DFT results

Calculations on Al₂Be₃S₈Si (P-4, no. 81) with hybrid DFT (HSE06) yield a computed direct band gap of 3.70 eV.
With hybrid DFT (HSE06), we obtain for GeO₂ (P-62c, no. 190) a computed direct band gap of 5.38 eV, a mass per unit volume of 3.32 g/cm³ and an energy above the lowest-energy combination of other phases of 49 meV atom⁻¹. In experiments on GeO2 (amorphous), the density is 3.64 g/cm³. In experiments on GeO2 (rutile, P42/mnm), the band gap is 4.68 eV (10 K, optical absorption).
Calculations on BN₂Nd (P2₁, no. 4) with hybrid DFT (HSE06) (remark: 4f levels left out) yield a computed direct band gap of 2.84 eV.
Calculations on P₂S₃ (Pnn2, no. 34) with hybrid DFT (HSE06) yield a computed direct band gap of 2.84 eV.
With hybrid DFT (HSE06), we obtain for YBiZrO4Se (R3m) a computed direct band gap of 3.81 eV.
With hybrid DFT (HSE06), we obtain for o-O₅P₂ a computed direct band gap of 7.67 eV, a mass per unit volume of 2.56 g/cm³ and an energy above the lowest-energy combination of other phases of -224 meV atom⁻¹. In the lab, it shows a density of 2.72 g/cm³ (O-form, orthorhombic).
Calculations on Mg2WO5 (Cmcm) with DFT (r2SCAN) yield a computed direct band gap of 3.20 eV.
With hybrid DFT (HSE06), we obtain for AuS₂Sb (P2₁/c, no. 14) a computed direct band gap of 2.16 eV and a computed SOC-corrected band gap of 1.52 eV.
Calculations on Mg₃Mn₂Mo₇N₁₄OZn₃ (P3m1, no. 156) with hybrid DFT (HSE06) yield a computed direct band gap of 1.79 eV.
With hybrid DFT (HSE06), we obtain for KNaO₆Sb₂ (R-3, no. 148) a computed direct band gap of 4.80 eV.
With hybrid DFT (HSE06), we obtain for O₂SY₂ (Immm, no. 71) a computed direct band gap of 4.51 eV, a mass per unit volume of 4.18 g/cm³ and an energy above the lowest-energy combination of other phases of 64 meV atom⁻¹. Experiment gives O2SY2 (hexagonal, P-3m1) a density of 4.89 g/cm³.
Calculations on KNbO2F2 (Pbcm) with r2SCANh yield a computed direct band gap of 3.82 eV, a computed SOC-corrected band gap of 3.78 eV, a mass per unit volume of 3.61 g/cm³ and an energy above the lowest-energy combination of other phases of 26 meV atom⁻¹.
Calculations on BaNb₂O₈Ra₂ (C2/c, no. 15) with hybrid DFT (HSE06) yield a computed direct band gap of 5.92 eV and a computed SOC-corrected band gap of 5.83 eV.
With DFT (r2SCAN), we obtain for Li₅O₅Sb (C2/m, no. 12) a computed direct band gap of 4.21 eV.
With hybrid DFT (HSE06), we obtain for GaLiO₃Zn (C222, no. 21) a computed direct band gap of 3.87 eV, a mass per unit volume of 4.74 g/cm³ and an energy above the lowest-energy combination of other phases of 22 meV atom⁻¹.
Calculations on NF3 (I-43m) with hybrid DFT (HSE06) yield a computed direct band gap of 8.65 eV.
With r2SCANh, we obtain for CdP2 (Pna21) a computed direct band gap of 2.42 eV, a computed SOC-corrected band gap of 2.11 eV, a mass per unit volume of 4.14 g/cm³ and an energy above the lowest-energy combination of other phases of -47 meV atom⁻¹. In the lab, it shows a density of 4.19 g/cm³ (α, single crystal, directly measured density). In the lab, CdP2 (P43212) shows a band gap of 2.06 eV (single crystal, 300 K). In the lab, CdP2 (phase not stated) shows a band gap of 2.02 eV.
With HSE06+D3, we obtain for Mg₂P₂Se₆ (P-31c, no. 163) a computed direct band gap of 2.97 eV, a mass per unit volume of 4.31 g/cm³ and an energy above the lowest-energy combination of other phases of -91 meV atom⁻¹.
Calculations on BeF₃Li (C2/c, no. 15) with hybrid DFT (HSE06) yield a computed direct band gap of 10.71 eV.
With hybrid DFT (HSE06), we obtain for O₃PdZn₂ (P4₂/mmc, no. 131) a computed direct band gap of 1.45 eV.
Calculations on Au₂O₃Si (Cmcm, no. 63) with hybrid DFT (HSE06) yield a computed direct band gap of 2.39 eV, a mass per unit volume of 6.58 g/cm³ and an energy above the lowest-energy combination of other phases of 189 meV atom⁻¹.
Calculations on As₂Se₃ (C2, no. 5) with r2SCAN+rVV10 yield a computed direct band gap of 1.10 eV. As measured, As2Se3 (phase not stated) has a smallest direct gap of 2.0 eV (single crystal, 300 K, optical absorption).
With hybrid DFT (HSE06), we obtain for Cs₃K₂P₃Sn (P2₁/c, no. 14) a computed direct band gap of 1.65 eV.
Calculations on In₃Se₇W₂ (P-6, no. 174) with hybrid DFT (HSE06) yield a computed direct band gap of 1.77 eV.
With hybrid DFT (HSE06), we obtain for KAcS2 (R-3m) a computed direct band gap of 3.92 eV and a computed SOC-corrected band gap of 3.69 eV.
With hybrid DFT (HSE06), we obtain for TeO2 (P-3m1) a computed direct band gap of 2.39 eV. Experimentally, TeO2 (alpha-TeO2 (paratellurite), P41212) has a smallest direct gap of 3.79 eV (powder, diffuse reflectance spectroscopy).
With hybrid DFT (HSE06), we obtain for AsGeO₆Sc (P312, no. 149) a computed direct band gap of 5.64 eV.
Calculations on Cs2KBiF6 (Fm-3m) with hybrid DFT (HSE06) yield a computed direct band gap of 6.51 eV.
Calculations on ordered CaSe₀.₅S₀.₅ (R-3m, no. 166) with hybrid DFT (HSE06) yield a computed direct band gap of 3.97 eV.
With hybrid DFT (HSE06), we obtain for Bi₃Ge₃LaS₉Se₃ (Cc, no. 9) a computed direct band gap of 2.47 eV.
With hybrid DFT (HSE06), we obtain for ordered CdSe₀.₇₅S₀.₂₅ (P-43m, no. 215) a computed direct band gap of 1.60 eV.
Calculations on BiI₃MgSe (P3m1, no. 156) with hybrid DFT (HSE06) yield a computed direct band gap of 2.34 eV.